First-principles data

Q: What does DFT (PBEsol) give for KZn₂BO₃Cl₂ in R32 (under biaxial strain of +0.75% in the (0001) plane)?
A: The volume is 20.6 Å3/atom.

Q: What does DFT (r2SCAN) give for intermetallic BaGa₃In in I4mm (constrained to the BaGa₃Al lattice)?
A: The average nearest-neighbor distance is 2.792 angstrom and the average distance from the In site to its 5 nearest neighbors is 2.718 angstrom.

Task: estimate the DFT (r2SCAN) result for Pb₇Ge₉ (lead germanide) in P3m1 (constrained to the Sn₇Ge₉ lattice).
Answer: theoretical band gap 0.00 eV

Task: estimate the hybrid DFT (HSE06) result for orthorhombic cadmium stannate.
Answer: volume 12.7 Å3/atom
As measured, it has a volume of 12.51 Å³/atom (diffraction).

Q: What does HSE12s give for CaCdCu₄O₆ (calcium cadmium copper oxide) in Pmm2?
A: The volume is 12.0 Å3/atom.

Task: estimate the HSE12 result for magnesium thioaluminate (MgAl₂S₄) in P-42m.
Answer: volume 21.7 Å3/atom
Measurements on MgAl2S4 (Pnma) find a volume of 19.10 Å³/atom (diffraction).

Q: What does DFT (r2SCAN) give for intermetallic Ni₄NbV₃ in I4/mmm?
A: The mass per unit volume is 8.158 g cm⁻³, the average nearest-neighbor distance is 2.555 angstrom, the length of lattice vector a is 5.109 angstrom, the lattice parameter c is 7.494 angstrom and the average distance from the Ni site to its 12 nearest neighbors is 2.586 angstrom.

Q: What does rVV10 give for PtSn₂S₅Se in P3m1?
A: The volume is 22.6 Å3/atom.

Task: estimate the HSE06+D3(BJ) result for CdI2-type hafnium diselenide (under 2 GPa pressure).
Answer: theoretical band gap 0.48 eV
In the lab, HfSe2 (P-3m1) at ambient pressure shows a band gap of 1.1 eV.

Task: estimate the DFT (PBEsol) result for Ti₂NAs in P6₃/mmc.
Answer: incompressibility 195 GPa

Q: What does DFT (r2SCAN) give for CaSnN2 in P4/nmm (remark: without LO-TO splitting)?
A: The top zone-centre optical mode is 725 cm^-1.

Q: What does DFT (r2SCAN) give for L12 TaRh3 in Pm-3m?
A: The volume is 14.4 Å3/atom.
As measured, it has a volume of 14.38 Å³/atom (diffraction).

Q: What does PBE0 give for titanium dioxide (TiO₂) in P2₁/c (constrained to the HfO₂ lattice) (remark: doubtful: a control may not isolate what it is meant to, or may not be quite as described)?
A: The theoretical direct band gap is 4.993 eV.
When unstrained TiO2 (anatase, I41/amd) is measured, the smallest direct gap is 3.5 eV.

Q: What does HSE12s give for Cs₂Rb₂TlBr₅ (cesium rubidium thallium bromide) in C2 (remark: doubtful)?
A: The electron effective mass is 0.69 m_e.

Q: What does DFT (r2SCAN) give for YNiSi (yttrium nickel silicide) in P4/nmm (remark: without LO-TO splitting)?
A: The top zone-centre optical mode is 328 cm^-1.

Task: estimate the DFT (PBEsol) result for WPt3Zn2 in P4/mmm.
Answer: incompressibility 228 GPa